compound; space group; case; method; remark; result; experiment
Eu3Zn6Al3SiGe2; C2; -; PBEsol; -; magnetic moment 1.4 Bohr magnetons per atom; -
Au7In2Ga2; C2/m; -; PET-OMAD-S (machine-learned potential); -; V/N 19 Å3/atom; -
silver lanthanum tungstate; I-4, tetragonal; -; HSE06; -; "a 5.421 Å; lattice parameter c 11.64 Å; crystal density 7.205 g/cm3; mean NN distance 1.911 Å; d_min(Ag–first shell) 2.569 Å; longest Ag bond length in the first coordination shell 2.647 Å"; -
C7H4BrNS; P2_1, monoclinic; 1.5 GPa; optB88-vdW; -; electron band mass 2.02 mₑ; -
Y3O2; R-3m, rhombohedral; cell parameters taken from Y3N2; r2SCAN; doubtful: the average over energy may be far from the value at the Fermi level itself, and can even change the other way; near-Fermi-level density of states (DOS, window half-width ≈ 0.2 eV) 0.704 states/eV per atom; -
Li2CaAg2P2; R-3m, rhombohedral; -; PET-OMAD-S (machine-learned potential); -; lowest zone-centre optic mode frequency (negative when imaginary) 64.72 cm⁻¹; -
Rh3NiGa2; P-3m1, trigonal; -; PBEsol; -; "near-Fermi-level density of states (DOS, window half-width ≈ 0.2 eV) 0.951 states/eV per atom; spin polarization near the Fermi level -20.02 %; largest on-site spin moment 0.418 μB"; -
ScZrP2; R-3m, rhombohedral; uniaxial strain ∥ [0001]: -1.2%; optB88-vdW; -; "near-Fermi-level density of states (DOS, window half-width ≈ 0.2 eV) 0.396 states/eV per atom; average band velocity magnitude at EF 5.987 10⁵ m/s"; -
Sb2Se2Te; R-3m, rhombohedral; uniaxial strain ∥ [0001]: -1%; r2SCAN+D4; -; V/N 29 Å3/atom; unstrained Sb2Se2Te (R3m): volume = 28.79 Å³/atom (diffraction)
MgCd2Hg2Te5; R3m, rhombohedral; -; HSE06; -; theoretical energy gap 0.8 eV; -
Tb2O2Te; I4/mmm; -; PBEsol; -; magnetic moment 2.4 Bohr magnetons per atom; -
hcp ruthenium; P6_3/mmc, hexagonal; -; HSE06; -; "near-Fermi-level density of states (DOS, window half-width ≈ 0.2 eV) 0.597 states/eV per atom; average band velocity magnitude at EF 9.110 10⁵ m/s"; -
Mo3Co3Pt2; Pmm2, orthorhombic; -; PBEsol; -; lowest zone-centre optic mode frequency (negative when imaginary) 61.50 cm⁻¹; -
Nb8Cu; I4/mmm, tetragonal; -; LDA; -; near-Fermi-level density of states (DOS, window half-width ≈ 0.2 eV) 1.044 states/eV per atom; -
NiBiO4; I41md; -; HSE06; -; magnetic moment 0.2 Bohr magnetons per atom; -
Pb2RuTaO6; P4/mmm, tetragonal; -1% equibiaxial strain in (110); r2SCAN; -; theoretical energy gap 0.0 eV; -